Task: estimate the PET-OMAD-S (machine-learned potential) result for Cd3Sn3Se4Te2 in C2/m, #12 (remark: without LO-TO splitting).
Answer: top optical phonon 142 cm-1

Q: What does MACE-MPA-0 (machine-learned potential) give for ordered Hf0.5Zr0.5CoB3 in C2/m, #12 (remark: without LO-TO splitting)?
A: The top optical phonon is 767 cm-1.

Q: What does DFT-PBEsol give for Li7Cu in Cmmm, #65 (remark: without LO-TO splitting)?
A: The top optical phonon is 357 cm-1.

Q: What does DFT-PBEsol give for SrMgAuSi2 in I-4m2, #119 (remark: without LO-TO splitting)?
A: The top optical phonon is 409 cm-1.

Task: estimate the MACE-MPA-0 (machine-learned potential) result for NbRu4Mo in C2/m, #12 (remark: without LO-TO splitting).
Answer: top optical phonon 208 cm-1

Q: What does SevenNet-l3i5 (machine-learned potential) give for SrHfTeO6 in P312, #149 (remark: without LO-TO splitting)?
A: The top optical phonon is 661 cm-1.

Q: What does PET-OMat-S (machine-learned potential) give for MnNiGe4 in P4/mmm (remark: without LO-TO splitting)?
A: The top optical phonon is 278 cm-1.

Q: What does DFT-PBEsol give for Sc6Se5 in C2/m, #12 (remark: without LO-TO splitting)?
A: The top optical phonon is 277 cm-1.

Task: estimate the DFT-PBEsol result for Co6Sn5Al in Cmmm (remark: without LO-TO splitting).
Answer: top optical phonon 267 cm-1

Task: estimate the PET-OMat-S (machine-learned potential) result for TiCoCuNi in F-43m (remark: without LO-TO splitting).
Answer: top optical phonon 247 cm-1

Task: estimate the MACE-MPA-0 (machine-learned potential) result for CoNi2 in P-3m1, #164 (remark: without LO-TO splitting).
Answer: top optical phonon 246 cm-1

Q: What does MACE-MPA-0 (machine-learned potential) give for IrAlO4 in I41md (remark: without LO-TO splitting)?
A: The top optical phonon is 651 cm-1.

Task: estimate the DFT-PBEsol result for TaHf2Cr4Mo in Pmmm, #47 (remark: without LO-TO splitting).
Answer: top optical phonon 280 cm-1

Task: estimate the MACE-MPA-0 (machine-learned potential) result for AuAgCu2In in R3m (remark: without LO-TO splitting).
Answer: top optical phonon 188 cm-1

Task: estimate the rVV10 result for Nb5Te2 in I4/mmm, #139 (remark: without LO-TO splitting).
Answer: top optical phonon 226 cm-1

Task: estimate the DFT (LDA) result for AuCoS2 in R-3m, #166 (remark: without LO-TO splitting).
Answer: top optical phonon 451 cm-1

Task: estimate the DFT-PBEsol result for KAu3S2 in R-3m, #166 (remark: without LO-TO splitting).
Answer: top optical phonon 242 cm-1

Task: estimate the SevenNet-0 (machine-learned potential) result for Pt2AgCu2In in P3m1, #156 (remark: without LO-TO splitting).
Answer: top optical phonon 168 cm-1

Q: What does MACE-MPA-0 (machine-learned potential) give for Mn3AsCl2Br in Pm, #6 (remark: without LO-TO splitting)?
A: The top optical phonon is 261 cm-1.

Measurements on SrCuO2 (Cmcm) find a highest zone-centre phonon of 580 cm⁻¹ (single crystal, polarized far-infrared reflectivity fit).
Task: estimate the hybrid DFT (HSE06) result for SrCuO2 in Cmmm, #65 (remark: without LO-TO splitting).
Answer: top optical phonon 538 cm-1

Task: estimate the PET-OMat-S (machine-learned potential) result for VW3NiSi7 in Pmm2, #25 (remark: without LO-TO splitting).
Answer: top optical phonon 398 cm-1

Q: What does PET-OMat-S (machine-learned potential) give for LuCoAl2 in Cmcm (remark: without LO-TO splitting)?
A: The top optical phonon is 336 cm-1.

Task: estimate the DFT-PBEsol result for Sc2BC2 in I4/mmm, #139 ((001) plane strained biaxially by +0.75%) (remark: without LO-TO splitting).
Answer: top optical phonon 1325 cm-1

Task: estimate the MACE-MPA-0 (machine-learned potential) result for BaSrScFeO6 in F-43m, #216 (remark: without LO-TO splitting).
Answer: top optical phonon 565 cm-1

Q: What does PET-OMat-S (machine-learned potential) give for BaCa2Ag2Ga2 in R-3m, #166 (remark: without LO-TO splitting)?
A: The top optical phonon is 173 cm-1.

When SrC6 (P63/mmc) is measured, the highest zone-centre phonon is 1501 cm⁻¹ (polycrystal, Raman).
Task: estimate the PET-OMat-S (machine-learned potential) result for SrC6 in Pm-3m, #221 (remark: without LO-TO splitting).
Answer: top optical phonon 1483 cm-1

Q: What does DFT (r2SCAN) give for CsNa2P in Fm-3m, #225 (remark: without LO-TO splitting)?
A: The top optical phonon is 135 cm-1.

Q: What does MACE-MPA-0 (machine-learned potential) give for CoTi3Cu4 in P4mm, #99 (remark: without LO-TO splitting)?
A: The top optical phonon is 283 cm-1.

Task: estimate the DFT (LDA) result for Ge7C in P-43m, #215 (remark: without LO-TO splitting).
Answer: top optical phonon 509 cm-1

Q: What does DFT-PBEsol give for BeZnTe2 in P-4m2, #115 ((001) plane strained biaxially by -0.75%) (remark: without LO-TO splitting)?
A: The top optical phonon is 478 cm-1.

Task: estimate the DFT-PBEsol result for CsTlIn2Cl4 in P2/m, #10 (remark: without LO-TO splitting).
Answer: top optical phonon 157 cm-1

Q: What does r2SCAN+D3(BJ) give for montroydite (HgO) in Pnma (-0.75% uniaxial strain along [100]) (remark: without LO-TO splitting)?
A: The top optical phonon is 578 cm-1.